First-principles data

formula  symmetry  case  functional  result  measured
Ag2BiCu  Fm-3m, No. 225  at 8 GPa  revPBE  density of states within about 0.2 eV of the Fermi level 0.337 states/eV per atom; mean Fermi velocity 7.714 10⁵ m/s  -
orthorhombic perovskite potassium niobate  -  started as Pm  revPBE  volume 13.9 Å³/atom  volume = 12.94 Å³/atom (diffraction)
BaGe2Rh2  I4/mmm, No. 139  -  r2SCAN meta-GGA  theoretical band gap 0.00 eV  -
PbTe2Zn  R-3m, No. 166  at 4 GPa  PET-OMat-S (machine-learned potential)  volume 27.2 Å³/atom  -